Simulation summary

With hybrid DFT (HSE06), we obtain for ordered AgIn0.5Al0.5SSe [C2] an average volume per atom of 24.7 Å^3/atom.
With AM05, we obtain for the Sc-Hf-Al-Rh compound Sc3Hf2AlRh6 [Immm] a density of states N(E) averaged over approximately E_F ± 0.4 eV of 0.598 states/eV per atom.
Calculations on the Ba-Cu-Sn compound BaCuSn2 [R-3m] with DFT-PBEsol yield a room-temperature resistivity of 22.8 uOhm cm.
Calculations on MnGaSi [P4/nmm] with DFT (r2SCAN) yield a Γ-point frequency of the computational cell's topmost phonon branch of 471.0 1/cm.
With r2SCAN+D4+SOC, we obtain for ordered AgZnInTe1.5Se1.5 [P1] (remark: doubtful: it includes the strain energy of another functional's geometry) an AgZnInTe3–AgZnInSe3 mixing energy (Cm endmembers as reference) of 10.71 meV per atom.
Calculations on ordered Mg0.2Cd0.4Zn0.4S [Imm2] (biaxial ε_∥ = +0.5%, (001) plane) with hybrid DFT (HSE06) yield a calculated direct gap E_g,dir of 2.757 eV, a strain energy per atom of 0.234 meV per atom and a mean biaxial stress (tension positive) of 0.328 GPa.
Calculations on BaSrSc2Te6 [Cm] with optB88-vdW yield a ΔE_f of -1.32 eV atom⁻¹.
With DFT (r2SCAN), we obtain for Pd9InSb2 (palladium indium antimonide) [P-3m1] (+4.5% [0001]/[1-100] shear strain) a density of states N(E) averaged over approximately E_F ± 0.4 eV of 0.358 states/eV per atom, a strain energy per atom of 4.787 meV per atom and a τ_shear of 2.027 GPa.
Calculations on CoAgSn2 [P-3m1] with DFT (LDA) yield a density of states N(E) averaged over approximately E_F ± 0.2 eV of 0.609 states/eV per atom and an average electron speed at the Fermi level of 5.608 10⁵ m/s.
Calculations on ordered YAgSe0.5S1.5 [Cm] with DFT (LDA) yield a hole conductivity effective mass (directional harmonic mean) of 0.406 mₑ and an YAgS2–YAgSe2 mixing energy (C2/m endmembers as reference) of 4.937 meV per atom.
Calculations on the Pd-Cu-In compound PdCuIn2 [P-3m1] with DFT (LDA) yield an average volume per atom of 18.7 Å^3/atom.
Calculations on the Ta-Co-Rh compound Ta10CoRh [I4/mmm] with DFT (r2SCAN) yield an average volume per atom of 17.0 Å^3/atom.
Calculations on Hf4SnS6Se4 [P3m1] with r2SCAN+D3(BJ)-ATM yield a hole conductivity effective mass (directional harmonic mean) of 0.344 mₑ.
With mTASK, we obtain for Ag3PO4 [P-3m1] (+1% uniaxial strain along [11-20]) a calculated direct gap E_g,dir of 1.875 eV.
Experimentally, ZnS (P63mc) has a band gap of 3.91 eV (2H, 2 K, gap at Gamma). With DD-RSH-CAM, we obtain for hexagonal ZnS a calculated bandgap of 4.02 eV.
Calculations on NbS2H [R3m] with r2SCAN+D3(BJ) yield an electron band mass of 0.72 mₑ.
Calculations on LaRh2Si2N [I4/mmm] (biaxial ε_∥ = +1.5%, (100) plane) with OFR2 yield an average volume per atom of 15.9 Å^3/atom.
When InS (Pnnm) is measured, the volume is 23.29 Å³/atom (diffraction). Calculations on InS (indium sulfide) [C2/m] with PBEsol+D3(BJ) yield an average volume per atom of 25.1 Å^3/atom.
Measurements on AuZn3 (Pm-3n) find a volume of 15.43 Å³/atom (diffraction). With hybrid DFT (HSE06), we obtain for the Au-Zn compound AuZn3 [P63/mmc] an average volume per atom of 15.3 Å^3/atom.
Calculations on the Sc-Mn-Rh compound ScMnRh2 [P4/mmm] with optB86b-vdW yield a net magnetic moment μ of 1.08 μ_B/atom.
With MS-PBEl, we obtain for the Pd-Hg compound Pd5Hg [Cmmm] a ΔE_f of -0.09 eV atom⁻¹.
With Stillinger-Weber (force field), we obtain for ordered ZnS0.75Se0.25 [Pmn21] an average volume per atom of 20.8 Å^3/atom.
With HSE12s, we obtain for MoGeO2 [R-3m] (-3% [11-20] uniaxial strain, lateral dimensions fixed) (remark: without LO-TO splitting) a highest optical phonon frequency at Γ of 615 1/cm.
With MS-PBEl, we obtain for PbZnSe2 [R3m] (remark: doubtful: it includes the strain energy of another functional's geometry) a ΔE_f of -0.46 eV atom⁻¹.